Q: What does PET-MAD-S 1.6 (machine-learned potential) give for SnGeTe2 [C2/m] (-0.75% biaxial strain in the (100) plane)?
A: The elastic strain energy is 0.539 meV per atom and the average in-plane stress (tensile positive) is -0.394 GPa.

Q: What does DFT-r2SCAN give for bcc iron [Im-3m]?
A: The Debye temperature (elastic) is 425.5 K.
When it is measured, the Debye temperature is 477 K (0 K, from elastic constants).

Task: estimate the DFT-r2SCAN result for rhenium diboride [Pmmn].
Answer: E_form -0.36 eV per atom

Task: estimate the GW (G0W0 from PBE) result for CdZnTe2 [P-4m2].
Answer: calculated bandgap 1.65 eV

Task: estimate the PET-OMat-S (machine-learned potential) result for willemite-II silicon nitride [I-43d].
Answer: mean atomic volume 9.8 Å3/atom
Measurements on Si3N4 (P63/m) find a volume of 10.39 Å³/atom (200 K, diffraction).

Q: What does DFT-r2SCAN give for Pb2RuSnO6 [C2/m]?
A: The total magnetic moment per atom is 0.20 μB/atom.

Q: What does HSE06@PBE give for AlGa3N4 [Pm] (+1% equibiaxial strain in (001))?
A: The calculated bandgap is 3.57 eV.
Measurements on Al0.25Ga0.75N (alloy, amorphous) find an optical gap of 4.1 eV (film, from transmission cutoff near 300 nm, UV-visible transmission).

Task: estimate the DFT-PBEsol result for Zn3STe2 [P3m1].
Answer: directionally averaged hole effective mass (harmonic mean) 0.185 m₀, isotropic shear modulus μ (Hill approximation) 25.56 GPa, VRH Young's modulus 66.55 GPa, second-order elastic constant C11 94.24 GPa and second-order elastic constant C12 37.52 GPa

Q: What does WC give for ZnFe3 [Fm-3m] (at 5 GPa)?
A: The D(E) averaged from about 0.2 eV below to about 0.2 eV above E_F is 1.062 states/eV per atom, the average Fermi velocity is 1.974 10⁵ m/s, the spin polarization around the Fermi energy is -55.90 % and the maximum spin magnetic moment on a single atom is 2.266 Bohr magnetons.

Q: What does DFT-PBEsol give for BaSnCO [P3m1] (on the lattice of BaGeCO)?
A: The average nearest-neighbor distance ⟨d_NN⟩ is 2.152 Å and the avg. NN distance at the Sn site (4 neighbors) is 2.091 Å.

Q: What does DFT-PBE give for SnInCu [P3m1]?
A: The E_form is 0.10 eV per atom.

Q: What does DFT-HSE06 give for anatase-type ZrO2 [I41/amd]?
A: The calculated E_g^dir is 5.773 eV.
Experiment gives ZrO2 (monoclinic, P21/c) a smallest direct gap of 5.3 eV (electron energy loss spectroscopy).

Task: estimate the GFN1-xTB (tight binding) result for SnSi3C2Ge2 [Cmm2] (at 7.5 GPa).
Answer: mean atomic volume 15.4 Å3/atom

Task: estimate the DFT-HSE06 result for Ge5Si3 [P3m1] (at 4 GPa).
Answer: calculated E_g^dir 1.083 eV

Q: What does DFT-r2SCAN give for rock-salt lanthanum monoselenide [Fm-3m]?
A: The D(E) averaged from about 0.2 eV below to about 0.2 eV above E_F is 0.590 states/eV per atom and the average Fermi velocity is 7.045 10⁵ m/s.

Q: What does DFT-PBE give for IrRu [Pm-3m]?
A: The D(E) averaged from about 0.2 eV below to about 0.2 eV above E_F is 1.803 states/eV per atom, the average Fermi velocity is 3.421 10⁵ m/s, the spin polarization around the Fermi energy is 5.92 % and the maximum spin magnetic moment on a single atom is 0.577 Bohr magnetons.

Q: What does vdW-DF give for lithium hexachloroniobate [R-3] (-0.8% uniaxial deformation along [0001])?
A: The mean atomic volume is 25.1 Å3/atom.

Q: What does PBE+U give for MoCo2Ba3O9 [P63/mmc]?
A: The total magnetic moment per atom is 0.00 μB/atom.

Q: What does DFT-PBE give for TaNb2VO8 [P2/m] (-1% equibiaxial strain in (100))?
A: The unit cell dimension a is 4.893 Å, the unit-cell edge length c is 9.593 Å, the crystal density is 6.505 g/cm3, the average nearest-neighbor distance ⟨d_NN⟩ is 1.973 Å and the strain along the (100) plane normal is 1.168 %.

Q: What does DFT-PBEsol give for a free-standing 2D crystal of Bi3SbTe6 (ε_biax = +2% in plane)?
A: The average nearest-neighbor distance ⟨d_NN⟩ is 3.059 Å, the height difference Δz between the highest and lowest atoms is 7.328 Å, the shortest Sb–neighbor distance in the first coordination shell is 2.964 Å and the first-shell Sb bond distance (max.) is 3.209 Å.

Task: estimate the DFT-r2SCAN result for Al2ScInN4 [P2/m] (+2.4% uniaxial strain along [001]).
Answer: first-shell Al bond distance (max.) 2.123 Å and mean lateral strain ε_lat -0.483 %

Q: What does PET-OMat-S (machine-learned potential) give for zirconium monosilicide [P63/mmc] (+0.8% equibiaxial strain in (0001))?
A: The mean atomic volume is 21.0 Å3/atom.
Measurements on unstrained ZrSi (Cmcm) find a volume of 17.49 Å³/atom (diffraction).

Task: estimate the PBE+D3(BJ) result for MoW2TaS8 [Pmm2].
Answer: mean atomic volume 17.6 Å3/atom

Q: What does mBJ give for grattarolaite (Fe3PO7) [R3m] (-2.4% equibiaxial strain in (0001)) (remark: not the ground state)?
A: The maximum spin magnetic moment on a single atom is 4.187 Bohr magnetons.
Experimentally, unstrained Fe3PO7 (rhombohedral, non-centrosymmetric, R3m) has an ordered moment of 4.3 μB (powder, for Fe).